DFT results

[BEEF-vdW] NbWIrCu [Pmm2]: mean atomic volume = 15 Å^3/atom
[MACE-MPA-0 (machine-learned potential)] Al₆Si₅ [R3̄c]: mean atomic volume = 19 Å^3/atom
[r2SCAN+SOC] In₂AuCu₅ [I4/mmm]: mean atomic volume = 15 Å^3/atom
[DFT-PBEsol] SnHgK₂Se₄ [I4̄2m], -1.5% biaxial strain parallel to (001): mean atomic volume = 27 Å^3/atom; vs observed: unstrained SnHgK2Se4 (I-42m): volume 28.27 Å³/atom (diffraction)